Compound & Space group & System & Method & Remark & Result & expt. \\
\hline
CuMg$_2$ & #70 & - & LAK & - & density of states within about 0.4 eV of the Fermi level 0.303 states/eV per atom & - \\
ZnZr2NiIn & Cmmm & at 10 GPa & PET-OMAD-S (machine-learned potential) & - & volume 16 Å³/atom & - \\
Ge$_3$O$_8$Sn & #65 & - & PBEsol & - & hole mass (harmonic mean over directions) 1.343 m_e & - \\
In2Ga2P3As & Pmm2 & - & LDA & - & computed smallest direct gap 0.713 eV & - \\
Cs$_2$CuNaO$_2$ & #12 & - & PBEsol & - & elastic Debye temperature 123.1 K & - \\
ThO$_2$ (thorium dioxide) & #141 & - & PBEsol & without LO-TO splitting & top optical phonon 502 cm-1 & ThO2 (Fm-3m): highest zone-centre phonon 465.7 cm⁻¹ (Raman) \\
CuAu-ordered AsGa$_2$P & #115 & - & PBE0@PBE & - & computed band gap 2.5 eV & GaP0.5As0.5 (alloy, F-43m): band gap 2.05 eV \\
WSe3 & P4/ncc & - & HSE06@PBE & - & computed band gap 0.8 eV & - \\
Pt2Si3 & P63/mmc & +0.8% biaxial strain in the (0001) plane & PET-MAD-S 1.6 (machine-learned potential) & - & lowest optical phonon at the zone centre (negative if imaginary) 19.26 cm⁻¹ & - \\
AsHTe$_3$ & #148 & - & PBE+D4 & - & density of states within about 0.2 eV of the Fermi level 0.460 states/eV per atom & - \\
TaB$_2$ (tantalum diboride) & #191 & lattice parameters set to VB$_2$ values & LDA & - & density of states within about 0.2 eV of the Fermi level 0.221 states/eV per atom; mean Fermi velocity 11.56 10⁵ m/s & - \\
ClCu$_2$I & #156 & - & SevenNet-0 (machine-learned potential) & - & elastic constant C44 8.42 GPa & - \\
AlMn$_3$Ni$_4$ & #229 & - & optB88-vdW & - & net moment 1.6 μB/atom & - \\
Er$_2$MnS$_4$ & #4 & - & PBE & - & energy of formation -1.9 eV/atom & - \\
cubic strontium titanate & #221 & at a pressure of 6 GPa & PBEsol & - & lowest optical phonon at the zone centre (negative if imaginary) 87.05 cm⁻¹; mean electronic relative permittivity 6.307; long-wavelength refractive index (mean over directions) 2.511; birefringence (extraordinary less ordinary index) 0.000 & SrTiO3 (cubic perovskite, Pm-3m) at ambient pressure: refractive index 2.38 (at 633 nm, 298 K); SrTiO3 (perovskite, Pm-3m) at ambient pressure: electronic permittivity 5.2; SrTiO3 (phase not stated) at ambient pressure: size of the birefringence 0.001 (single crystal, 99% 18O-substituted, ferroelectric, approximate low-temperature maximum, zero field, rotating analyzer) \\
MgZrO$_3$ (magnesium zirconate) & #161 & - & HSEsol & - & computed smallest direct gap 6.377 eV & - \\
Al$_2$AsSb & #216 & ε$_{biax}$ = -0.5% in the (001) plane & HSE06@PBE & - & computed band gap 1.1 eV & - \\
rock salt zirconium carbide & - & - & PBE & - & density of states within about 0.2 eV of the Fermi level 0.154 states/eV per atom; mean Fermi velocity 5.604 10⁵ m/s & - \\
NaOTl & #186 & - & PBEsol & - & hole mass (harmonic mean over directions) 1.532 m_e & - \\
AlAs$_5$Ga$_2$In$_2$ & #8 & +1.5% uniaxial deformation along [001], cell otherwise fixed & PBEsol & - & energy relative to the unstrained cell 1.530 meV/atom; uniaxial stress, positive in tension 1.392 GPa & - \\
KNbS3 & R3m & - & MACE-MPA-0+D3(BJ) (machine-learned potential) & - & lowest optical phonon at the zone centre (negative if imaginary) 77.69 cm⁻¹ & - \\
AlB2-type niobium diboride & - & at a pressure of 5 GPa & PBE & - & change in volume -1.670 % & - \\
Ni$_4$O$_8$SiTi & #216 & - & rigid-ion Morse (force field) & - & lowest optical phonon at the zone centre (negative if imaginary) 150.6 cm⁻¹ & - \\
Co$_3$FeMnNi$_3$ & #115 & - & PBEsol & - & volume 11 Å³/atom & - \\
NbAs (niobium arsenide) & #109 & ε$_{biax}$ = +2% in the (110) plane & PET-OMat-S (machine-learned potential) & - & volume 18 Å³/atom & unstrained NbAs (I41md): volume 17.39 Å³/atom (diffraction) \\
Mo$_4$S$_7$Se & #8 & [010] axis strained uniaxially by +0.5% & GFN1-xTB (tight binding) & doubtful: it relaxed to a cell whose proportions differ from the given one's by over 8% & energy relative to the unstrained cell 0.191 meV/atom; uniaxial stress, positive in tension 0.663 GPa & - \\
O$_6$SnSr$_2$Ti & #87 & ε$_{biax}$ = -4.5% in the (100) plane & GLLB-SC & - & computed band gap 5.8 eV & - \\
AlOCl (aluminum oxychloride) & - & two-dimensional structure & AM05 & - & computed smallest direct gap 6.303 eV & - \\
lithium niobite (LiNbO$_2$) & - & ε$_{biax}$ = +1% in the (0001) plane & MACE-MPA-0 (machine-learned potential) & - & volume 10 Å³/atom & unstrained LiNbO2 (P63/mmc): volume 9.66 Å³/atom (diffraction) \\
CuAu-ordered Ga2AsSb & P-4m2 & - & LDA & - & volume 25 Å³/atom & - \\
CdHgSe$_2$ & #115 & - & PBE & - & volume 30 Å³/atom & - \\
MoS$_2$Se$_2$W & #187 & - & rSCAN & - & mean electron mass 0.62 m_e & - \\